Calculated properties

Calculations on HfSnSe4 [P2/m] with PBE+D3(BJ) yield an average volume per atom of 25.2 Å³ per atom.
With GGA-PBE, we obtain for MoTi4V2N7 [R3m] a ρ of 6.150 g/cm³, a mean nearest-neighbour distance of 2.095 Å, a lattice parameter a of 2.973 Å, a cell parameter along the c axis of 51.57 Å and a Mo-site bond length averaged over the 6 nearest neighbours of 2.184 Å.
Calculations on ordered InSe0.75S0.25 [P3m1] (under biaxial strain of +1% in the (0001) plane) with HSE yield a computed smallest direct gap of 0.981 eV.
With GGA-PBEsol, we obtain for FePtNi6 [P4/mmm] a N(E) within ~0.2 eV of E_F of 1.250 states/eV per atom, a spin polarisation of the electronic states near the Fermi level of -62.49 % and a highest spin moment of any atom of 2.794 μ_B.
With HSE, we obtain for Ga2BAs3 [P3m1] a computed E_gap of 0.47 eV.
Calculations on a two-dimensional (2D) nanosheet of indium monosulfide (+1.6% in-plane uniaxial strain perpendicular to the shortest lattice vector) with LDA yield an average electron effective mass of 0.22 mₑ.
In experiments on YTaO4 (C2/c), the optical gap is 5.0 eV (single crystal, absorption edge from Tauc plots of polarized transmittance). With HSE, we obtain for yttrium tantalate [P-4m2] a computed smallest direct gap of 4.221 eV.
With GGA-PBEsol, we obtain for Sn2GeSiO8 [Cmm2] (-1.5% biaxial strain in the (010) plane) an elastic strain energy of 9.518 meV per atom and a direction-averaged in-plane stress σ_ip (positive for tension) of -9.627 GPa.
Calculations on NbAs [I41md] (-3% biaxial strain in the (100) plane) with PET-OMat-S (machine-learned potential) yield an elastic strain energy of 24.04 meV per atom and a direction-averaged in-plane stress σ_ip (positive for tension) of -7.618 GPa.
With GGA-PBE, we obtain for ordered Hf0.25Zr0.25Ti0.5Si [Pm] (remark: doubtful: it includes the strain energy of another functional's geometry) an enthalpy of formation of -0.81 eV per atom.
Experiment gives SiC (phase not stated) a hardness of 2500 kgf/mm² and a longitudinal speed of sound of 11800 m/s (ceramic, 1.8% porosity). Experiment gives SiC (α, P63mc) a Poisson's ratio of 0.19 (ceramic). With PBE+D3, we obtain for 2H-silicon carbide [P63mc] (starting prototype: wurtzite) a C33 of 539.8 GPa, a C44 of 153.8 GPa, an E − E(P63mc) of 3.92 meV per atom, a ν_H of 0.166, a theoretical Vickers hardness (H_v, empirical model) of 28.35 GPa and a polycrystalline P-wave velocity of 12.10 km/s.
As measured, Fe (Im-3m) has a bulk modulus of 168 GPa. With LDA, we obtain for iron [Fm-3m] (remark: doubtful) a K_0 of 344 GPa.
Calculations on ordered HgS0.6Te0.4 [I-4m2] with PET-OMat-S (machine-learned potential) (remark: without LO-TO splitting) yield a maximum zone-center phonon frequency (no LO-TO splitting) of 225 cm⁻¹.
With GGA-PBEsol, we obtain for K2PbClF6 [Fm-3m] a N(E) within ~0.2 eV of E_F of 0.804 states/eV per atom.
Calculations on WSSe [P-6m2] with PBE+D3(BJ) yield an enthalpy of formation of -0.75 eV per atom.
With HSE06@PBE, we obtain for a two-dimensional (2D) nanosheet of Sn2NBr (ε_yy = +1.6%, other strain components zero, y in-plane and ⊥ shortest lattice vector) an ionization potential of 5.68 eV.